First-principles data

PBEsol gives a free-standing 2D crystal of Hf3SnS8 a mean nearest-neighbour distance of 2.543 angstrom, a vertical distance between the top and bottom atoms of 2.927 angstrom, a lattice parameter a of 7.240 angstrom and a Hf-site bond length averaged over the 6 nearest neighbours of 2.541 angstrom.
LDA predicts that Li2TaSbO6 [R3] (+1% biaxial strain in the (0001) plane) has an εzz (z normal to the (0001) plane) of -0.684 %.
RPBE predicts that AgI (silver(I) iodide) [Fm-3m] has a computed lowest direct bandgap of 2.488 eV. Experiment gives AgI (wurtzite, P63mc) a band gap of 2.8 eV (300 K).
PBE predicts that L12 NbZn3 has a formation energy per atom of -0.16 eV per atom.
RPBE predicts that Mg2ZnCdO4 [P-4m2] has a computed electronic band gap of 1.40 eV.
PBEsol gives C40 NbSi2 [P6422] (-3.6% biaxial strain in the (0001) plane) a V/N of 13.6 A^3/atom. In the lab, unstrained NbSi2 (P6222) shows a volume of 14.60 Å³/atom (diffraction).
PBE gives Ge2Si5C5 [Cm] (at 1.5 GPa) a V/N of 12.9 A^3/atom.
r2SCAN gives Hf3Si3N8 [R3] a computed lowest direct bandgap of 3.208 eV.
HSE06@PBE gives MgCdZnO3 [P3m1] (+2% biaxial strain in the (11-20) plane) a computed lowest direct bandgap of 2.493 eV.
MACE-MPA-0+D3(BJ) (machine-learned potential) predicts that InGa2AlO6 [R3] has a C44 of 80.44 GPa, a Voigt-Reuss-Hill Poisson ratio ν_VRH of 0.301, a polycrystalline longitudinal sound velocity of 7.104 km/s, an aggregate shear-wave velocity VS of 3.789 km/s and an elastic-constant Debye temperature TD of 581.8 K.
PBEsol predicts that InAlPAs [Pmm2] has a me* of 0.09 m_e.
r2SCAN predicts that Cd2Sn2AsP3 [Pc] has a V/N of 26.3 A^3/atom.
PBEsol gives LuDyFe4 [F-43m] (-1.2% biaxial strain in the (001) plane) a net magnetization of 0.10 μB per atom.
MACE-MPA-0 (machine-learned potential) predicts that Ti4In2CN [P-3m1] has a bulk modulus B of 144 GPa.
PET-OMat-S (machine-learned potential) gives Ni2AgSn [Fm-3m] (+3.6% biaxial strain in the (110) plane, other dimensions held) a strain energy Es of 30.93 meV per atom and a direction-averaged in-plane stress σip (positive for tension) of 8.371 GPa.
r2SCAN predicts that beta-carborundum has a computed electronic band gap of 1.73 eV. Experimentally, it has a band gap of 2.4 eV (3C, 300 K).
PBEsol gives IrO2 (iridium dioxide) [Fm-3m] (on the lattice of HfO2) a D(E) averaged from about 0.2 eV below to about 0.2 eV above EF of 0.466 states/eV per atom, a ⟨vF⟩ of 4.694 10⁵ m/s, a C11 of 423.9 GPa, a C12 of 126.0 GPa, a C44 of -28.81 GPa and a maximum local spin moment of 0.000 μ_B.
PBE predicts that SnGe2SiO8 [Pmmm] has an aggregate shear-wave velocity VS of 4.532 km/s and an elastic-constant Debye temperature TD of 695.2 K.
GFN1-xTB (tight binding) predicts that AgCuCl2 [P3m1] (on the lattice of AgCuBr2) has a bulk modulus B of 22 GPa.
PBEsol+U gives ScNiBi [F-43m] (on the lattice of ScNiSb) a net magnetization of 0.00 μB per atom.
PBEsol gives BaMn2SnO6 [P4/mmm] a V/N of 11.3 A^3/atom.
r2SCAN predicts that NaAgCl2 [P3m1] has a me* of 0.43 m_e.
revPBE gives FeCo2PdB4 [Pm] (remark: doubtful: it includes the strain energy of another functional's geometry) a formation energy per atom of -0.19 eV per atom.
PET-OMat-S (machine-learned potential) gives K2Ag2SeTe [P4mm] (+2% biaxial strain in the (001) plane, other dimensions held) (remark: without LO-TO splitting) a top zone-centre optical mode of 119 1/cm.
r2SCAN gives Hg2SSe [P3m1] (-3% biaxial strain in the (0001) plane) a V/N of 27.0 A^3/atom.
PBE gives α-PbO2-type titania (+3% biaxial strain in the (010) plane) a lattice parameter a of 4.720 angstrom, a cell parameter along the b axis of 5.418 angstrom, a unit-cell parameter c of 5.079 angstrom, a crystallographic density Dx of 4.084 g cm⁻³, a mean nearest-neighbour distance of 1.909 angstrom and a shortest bond length from O to its first coordination sphere of 1.909 angstrom. In experiments on TiO2 (Pbcn), a = 4.531, b = 5.501, c = 4.906 Å (powder, on the paper's own axes). In experiments on unstrained TiO2 (srilankite, Pbcn), the density is 4.37 g/cm³.
HSE06@PBE predicts that Ta2O5 (tantalum(V) oxide) [Pmmn] (+1.5% uniaxial strain along [010]) (remark: doubtful: the cell may not be fully relaxed) has a computed electronic band gap of 4.00 eV. Measurements on unstrained Ta2O5 (phase not stated) find a band gap of 4.1 eV (approximate value).
PBEsol predicts that rhombohedral Sb [R-3m] (at 4.5 GPa) (remark: doubtful) has a D(E) averaged from about 0.2 eV below to about 0.2 eV above EF of 0.176 states/eV per atom.
PBEsol+U gives SrCeO3 [P3m1] an elastic-constant Debye temperature TD of 334.5 K.
r2SCAN predicts that ThCoGa4 [Cmcm] (-1.5% uniaxial strain along [001]) has a V/N of 17.6 A^3/atom.
PBEsol predicts that ordered CoGe0.4Si0.6 [P4/mmm] (+0.75% biaxial strain in the (001) plane) has an εzz (z normal to the (001) plane) of -0.995 %.
HSE06@PBE predicts that a free-standing 2D crystal of MgZnPI (+1% uniaxial strain in its plane, at right angles to a shortest lattice vector) has a computed lowest direct bandgap of 1.928 eV.